BaPbTeSe (P4mm) by r2SCAN+rVV10 -> average volume per atom 36.6 Å^3/atom
MnO2 (manganese dioxide) (Pbca, No. 61) by DFT-r2SCAN -> average volume per atom 9.6 Å^3/atom; vs observed: MnO2 (P42/mnm): volume = 9.25 Å³/atom (diffraction)
Y6Hf5N9 (R3m) by DFT-r2SCAN -> average volume per atom 14.5 Å^3/atom
Hf5Sn3 (P63/mcm) by DFT-r2SCAN -> average volume per atom 21.8 Å^3/atom; vs observed: volume = 21.79 Å³/atom (diffraction)
TaNb6PdSe (tantalum niobium palladium selenide) (P4/nmm, No. 129) by rev-vdW-DF2 -> average volume per atom 17.9 Å^3/atom
Ga2ZrTe4 (gallium zirconium telluride) (R3m, No. 160) by rev-vdW-DF2 -> average volume per atom 30.2 Å^3/atom
ZrNF (zirconium nitride fluoride) (R-3m, No. 166) by r2SCAN+rVV10 -> average volume per atom 13.0 Å^3/atom
CuGa5S8 (copper gallium sulfide) (P-4, No. 81) by DFT-r2SCAN -> average volume per atom 20.6 Å^3/atom
MgGa26N27 (magnesium gallium nitride) (F-43m, No. 216) by DFT-r2SCAN -> average volume per atom 11.4 Å^3/atom
AlGeIrPdTe2 (P2_1/c, No. 14) by r2SCAN+rVV10 -> average volume per atom 20.4 Å^3/atom
LiZr3Ni2N (Fd-3m) by DFT-PBEsol -> average volume per atom 14.3 Å^3/atom
Na-Pd-Sn compound NaPdSn (Pnma, No. 62) by DFT-r2SCAN -> average volume per atom 21.8 Å^3/atom
K2Ba2Te3 (potassium barium telluride) (I2_13, No. 199) by r2SCAN+rVV10 -> average volume per atom 39.6 Å^3/atom
W-Re compound WRe (Cmme, No. 67) by DFT-r2SCAN -> average volume per atom 15.3 Å^3/atom
Ge2KLaS6Se2Sr2 (P-1, No. 2), NSP calculation by r2SCAN+rVV10 -> average volume per atom 26.3 Å^3/atom
TlYTe2 (thallium yttrium telluride) (R-3m, No. 166) by r2SCAN+rVV10 -> average volume per atom 34.1 Å^3/atom